First-principles data

Ti2NbVN4 [Pmmm] was studied in DFT-PBEsol, where its average DOS within approximately ±0.4 eV of the Fermi level equals 0.550 states/eV per atom.

Measurements on SnSe (Fm-3m) find a volume of 27.27 Å³/atom (diffraction). rocksalt SnSe was studied in DFT (LDA), where its average volume per atom equals 25.6 A^3/atom.

Measurements on Cd (phase not stated) find a mean surface energy of 0.67 J/m² (573 K). Within WC, a (10-10)-oriented hcp Cd surface (5.1 Å film) (remark: doubtful: it includes the strain energy of another functional's geometry) is found to have a specific surface energy of 0.50 J/m2.

a (001)-oriented BiS2 surface [C2/m] (13.2 Å film) was studied in PET-OMat-S (machine-learned potential), where its specific surface energy equals 0.10 J/m2.

Within PBE+D3(BJ), a 2D sheet of TlGaSeTe [P6_3mc] (2 layers) is found to have an average DOS within approximately ±0.2 eV of the Fermi level of 0.100 states/eV per atom.

A neutral Se vacancy in Bi2O2Se [I4/mmm] (25-atom cell) was studied in PBE0, where its computed E_LUMO − E_HOMO equals 0.137 eV.

Within DFT-PBE, a (010)-oriented ordered Zr0.5Ti0.5Si surface [Pmc2_1] (5.1 Å film) (remark: doubtful: it includes the strain energy of another functional's geometry) is found to have a specific surface energy of 2.22 J/m2.

Within DFT (LDA), a (110)-oriented ScVGe4 surface [F222] (8.7 Å film) (remark: doubtful: it includes the strain energy of another functional's geometry) is found to have a specific surface energy of 1.48 J/m2.

In experiments on the (10-10) surface of ZnO (P63mc), the electron affinity is 4.6 eV (single crystal, (10-10) face, sputtered and annealed, extrapolated to time zero after annealing, ARUPS). Within DFT-r2SCAN, a (10-10)-oriented ZnO surface (8.5 Å film) is found to have a conduction band minimum below the vacuum level of 4.51 eV.

ordered ScTa0.5Nb0.5N2O [Amm2] was studied in DFT-r2SCAN, where its density equals 4.584 g/cm^3, its mean nearest-neighbour distance equals 1.950 Å, its a-axis lattice constant equals 5.625 Å, its cell parameter along the b axis equals 5.500 Å, its cell length c equals 10.58 Å and its mean interatomic distance between niobium and its 5 nearest neighbouring atoms equals 2.011 Å.

Within PET-OMAD-S (machine-learned potential), a (100)-oriented Ti2Mo2CN surface [I-4m2] (4.2 Å film) is found to have a specific surface energy of 2.06 J/m2.

Sn substituting for Ta in TiTaNbC3 [P3m1] (1 in 4) was studied in DFT (LDA), where its a-axis lattice constant equals 3.108 Å, its cell length c equals 7.606 Å, its mean dopant–neighbour distance over the 6 closest atoms equals 2.242 Å and its atomic volume change ΔΩ/Ω_0 equals 1.544 %.

Within DFT-PBE, substitutional Ga on the Cd site (next to 6 Se) in Cd3SSe2 [P-3m1] (1 in 12) is found to have an average DOS within approximately ±0.4 eV of the Fermi level of 0.101 states/eV per atom.

ordered Hf0.5Zr0.5Si [Pmn2_1] was studied in DFT-PBEsol, where its average volume per atom equals 17.0 A^3/atom.

When Au3In (Pmmn) is measured, the volume is 17.98 Å³/atom (diffraction). Au3In [Pmmn] was studied in DFT-PBEsol, where its average volume per atom equals 17.9 A^3/atom.

Experiment gives KI (Fm-3m) an ionisation energy of 7 eV (approximate intrinsic photoelectric threshold, photoemission threshold). Within PBEsol+D3, the (110) surface of KI [Pm-3m] (9.2 Å film) is found to have an ionization potential (IP) of 5.01 eV.